[HSE06] Ca2PtO4 [Cmmm], at 3 GPa: distance from platinum to the furthest atom in its first coordination sphere = 2.045 Å, volume strain εV = -2.652 %
[HSE06] Pt2P [I4/mcm, tetragonal], constrained to the Ni2P lattice: computed E_gap = 0.00 eV
[PBEsol] Mg4Sn3 [Immm]: formation energy from the elements = -0.16 eV per atom
[HSE06] GeSi5 [P2/c, monoclinic]: minimum distance from Ge to its nearest neighbors = 2.395 Å, distance from germanium to the furthest atom in its first coordination sphere = 2.400 Å
[MACE-MPA-0 (machine-learned potential)] FeCoPd6 [P4/mmm, tetragonal], under 10 GPa: V/N = 13.9 Å^3/atom
[PBEsol] wurtzite MgS [P63mc, hexagonal]: formation energy from the elements = -1.43 eV per atom [expt.: MgS (Fm-3m): formation enthalpy = -346 kJ/mol (298.15 K)]
[PET-OMAD-S+D3(BJ) (machine-learned potential)] C7H10NO5P [P-1, triclinic], under 2 GPa: V/N = 7.9 Å^3/atom [expt.: C7H10NO5P (P-1) at ambient pressure: volume = 9.23 Å³/atom (100 K, diffraction)]
[r2SCAN] TaW6Al [P4/mmm]: a-axis lattice constant = 4.489 Å, unit cell dimension c = 6.369 Å, mass density = 16.96 g cm⁻³, average nearest-neighbor distance = 2.749 Å
[r2SCAN] VSn [P213, cubic], constrained to the VGe lattice: isotropic Poisson ratio (VRH) = 0.386, polycrystalline longitudinal elastic wave velocity vl = 6.560 km s⁻¹, transverse elastic wave velocity in the polycrystal = 2.825 km s⁻¹, Debye characteristic temperature from elastic data = 392.4 K
[r2SCAN] Pb2MgSeTe2 [I4/mmm, tetragonal], constrained to the Pb2CdSeTe2 lattice: average nearest-neighbor distance = 2.859 Å, mean distance between the magnesium site and the 6 closest atoms = 3.091 Å
[r2SCAN+rVV10] ordered In0.5Ga0.375Al0.125As [P-4m2, tetragonal]: electron effective mass m* = 0.04 m₀
[r2SCAN+D3(BJ)] Hf4SnS9Se [P3m1, trigonal], under 8 GPa: hole effective mass mh* harmonically averaged over directions = 0.364 m₀